Formula, Symmetry, System, Theory, Remark, Result, measured
Fe2PtNi, "Pmmm, No. 47", -, DFT (PBEsol), -, net magnetic moment μ 1.61 Bohr magnetons per atom, -
LaAgAl3, "I4mm, No. 107", "(100) surface plane, thickness t = 13.1 Å", DFT (PBE), -, specific surface energy 1.10 J/m², -
PtAu, "P4/mmm, No. 123", -, r2SCAN meta-GGA, -, cell volume per atom 16.4 Å^3/atom, -
TiNbGe2Si2, "C2, No. 5", "(100) surface plane, thickness t = 6.4 Å", DFT (PBE), -, work function 4.22 eV, -
VMn, Pm-3m, "neutral Mn vacancy, 32-atom cell", DFT (PBEsol), "doubtful: the average over energy may be far from the value at the Fermi level itself, and can even change the other way", mean density of states in a window of roughly ±0.4 eV centred on E_F 0.524 states/eV per atom, -
ordered W0.5Mo0.5S1.5Te0.5, -, atomically thin sheet, DFT-LDA, -, calculated largest energy gap near the Fermi level 1.444 eV; calculated energy gap between occupied and unoccupied states 1.444 eV, -
SnGe2SeTe2, "P3m1, No. 156", "(11-20) surface plane, thickness t = 4.2 Å", HSE06@PBE, -, electron affinity χ 3.79 eV, -
NaZnP, P4/nmm, under +3% of biaxial strain in the (001) plane, DFT (PBE), -, lattice parameter a 4.190 Å; cell length c 6.792 Å, unstrained NaZnP (P4/nmm): a = 4.066 Å
CsICl2, "R-3m, No. 166", "(11-20) surface plane, thickness t = 6.0 Å", PET-MAD-S 1.6 (machine-learned potential), -, specific surface energy 0.08 J/m², -
ordered Mg0.5Zn0.5O, "R-3m, No. 166", "neutral missing O atom (V_O), 52-atom simulation cell", DFT (PBEsol), -, average outward relaxation of the first-neighbor shell around the defect -0.056 Å; maximum host-atom displacement 0.200 Å, -
Si, -, atomically thin sheet, PET-OMAD-S (machine-learned potential), -, average in-plane Young's modulus Y_2D 70.13 N/m, -
ordered ScTa0.5Nb0.5O4, "Immm, No. 71", -, DFT (PBEsol), -, ρ 5.764 g/cm3; average nearest-neighbor distance 1.992 Å; lattice parameter a 6.223 Å; b 6.653 Å; cell length c 6.843 Å; average distance between Ta and its 6 nearest neighbours 1.994 Å, -
Ba4Ta2O9, P63/m, "neutral Ba vacancy (site 2 of 3), 30-atom cell", DFT (PBEsol), -, net μ_spin per cell 1.998 μB; largest atomic spin magnetic moment 0.269 μB, -
PdAu, "Pm-3m, No. 221", -, EAM (force field), -, cell volume per atom 16.1 Å^3/atom, -
ordered AlAs0.75Sb0.25, "Cm, No. 8", "(010) surface plane, thickness t = 6.2 Å", HSE06@PBE, "doubtful: the step to a band edge, which was taken from another method's bands, may not hold here", IP 5.58 eV, -
Hf3Zr2N5, C2/m, "C substituting for N (next to 6 Hf), 1 in 15", revPBE, -, mean density of states in a window of roughly ±0.4 eV centred on E_F 0.293 states/eV per atom, -